{"formula": "zirconium diselenide", "sg": "P42/nmc, #137", "case": "P = 2 GPa", "xc": "DFT (PBE)", "unit-cell parameter a [Å]": 4.616, "lattice parameter c [Å]": 6.656, "density ρ [g cm⁻³]": 5.835, "mean NN distance [Å]": 2.685, "average of the 4 shortest interatomic distances from the Zr site [Å]": 2.685, "experimental value": "ZrSe2 (P-3m1) at ambient pressure: density 5.47 g/cm³"}
{"formula": "NiPtCoFe", "sg": "Pmmm, #47", "case": "uniaxial [010] strain of +2%", "xc": "DFT (PBEsol)", "unit-cell parameter a [Å]": 3.553, "length of lattice vector b [Å]": 3.679, "lattice parameter c [Å]": 3.664, "density ρ [g cm⁻³]": 12.78, "mean NN distance [Å]": 2.552, "shortest Co nearest-neighbour distance [Å]": 2.552}
{"formula": "NbTi2N3", "sg": "P-3m1, #164", "case": "biaxially strained by -1.5% in the (0001) plane", "xc": "DFT (PBE)", "unit-cell parameter a [Å]": 2.991, "lattice parameter c [Å]": 7.609, "density ρ [g cm⁻³]": 6.498, "mean NN distance [Å]": 2.125, "shortest Nb nearest-neighbour distance [Å]": 2.198, "maximum distance from Nb to its first-shell neighbors [Å]": 2.198}
{"formula": "Bi2SSeTe", "sg": "R3m, #160", "xc": "PBE+D3(BJ)", "unit-cell parameter a [Å]": 4.171, "lattice parameter c [Å]": 28.67, "density ρ [g cm⁻³]": 7.572, "mean NN distance [Å]": 2.948, "shortest S nearest-neighbour distance [Å]": 2.964, "maximum distance from S to its first-shell neighbors [Å]": 3.003}
{"formula": "TaInSe4", "sg": "P-6m2, #187", "case": "P = 1 GPa", "xc": "r2SCAN+D3(BJ)", "unit-cell parameter a [Å]": 3.533, "lattice parameter c [Å]": 12.79, "density ρ [g cm⁻³]": 7.347, "mean NN distance [Å]": 2.664, "shortest Se nearest-neighbour distance [Å]": 2.615, "maximum distance from Se to its first-shell neighbors [Å]": 2.713}
{"formula": "Cd4SeTe3", "sg": "P3m1, #156", "case": "biaxially strained by +1% in the (0001) plane", "xc": "DFT (PBE)", "unit-cell parameter a [Å]": 4.653, "lattice parameter c [Å]": 14.96, "density ρ [g cm⁻³]": 5.398, "mean NN distance [Å]": 2.807, "shortest Cd nearest-neighbour distance [Å]": 2.693, "maximum distance from Cd to its first-shell neighbors [Å]": 2.875}
{"formula": "2H-tungsten telluride", "case": "uniaxial [1-100] strain of +0.75%", "xc": "rVV10", "unit-cell parameter a [Å]": 3.616, "lattice parameter c [Å]": 14.23, "density ρ [g cm⁻³]": 9.086, "mean NN distance [Å]": 2.768, "shortest Te nearest-neighbour distance [Å]": 2.768, "maximum distance from Te to its first-shell neighbors [Å]": 2.774, "experimental value": "unstrained WTe2 (Pmn21): density 9.4 g/cm³"}
{"formula": "Ba3CrO5", "sg": "I4/mcm", "xc": "PBE+U", "unit-cell parameter a [Å]": 7.354, "lattice parameter c [Å]": 11.82, "experimental value": "a = 7.303, c = 11.67 Å (Guinier powder XRD)"}
{"formula": "CuCoNb", "sg": "Imma, #74", "case": "uniaxial [001] strain of -2.4%", "xc": "DFT (PBEsol)", "unit-cell parameter a [Å]": 4.744, "length of lattice vector b [Å]": 4.860, "lattice parameter c [Å]": 6.593, "density ρ [g cm⁻³]": 9.412, "mean NN distance [Å]": 2.486, "shortest Cu nearest-neighbour distance [Å]": 2.366}
{"formula": "In2GaAlO6", "sg": "Cm", "case": "-2.4% biaxial strain in the (100) plane", "xc": "r2SCAN meta-GGA", "unit-cell parameter a [Å]": 12.60, "length of lattice vector b [Å]": 3.120, "lattice parameter c [Å]": 5.806, "density ρ [g cm⁻³]": 6.172, "mean NN distance [Å]": 1.911, "shortest Al nearest-neighbour distance [Å]": 1.748}
{"formula": "matlockite-type SrFCl", "sg": "P4/nmm", "case": "+2.4% biaxial strain in the (001) plane", "xc": "DFT (PBEsol)", "unit-cell parameter a [Å]": 4.190, "lattice parameter c [Å]": 6.741, "density ρ [g cm⁻³]": 3.987, "mean NN distance [Å]": 2.662, "shortest F nearest-neighbour distance [Å]": 2.491, "maximum distance from F to its first-shell neighbors [Å]": 2.491, "experimental value": "unstrained SrFCl (PbFCl type, P4/nmm): a = 4.129 Å"}
{"formula": "RuIn3", "sg": "P42/mnm", "xc": "r2SCAN meta-GGA", "unit-cell parameter a [Å]": 7.030, "lattice parameter c [Å]": 7.306, "density ρ [g cm⁻³]": 8.195, "mean NN distance [Å]": 2.672, "experimental value": "a = 6.995, c = 7.236 Å (powder X-ray diffraction)"}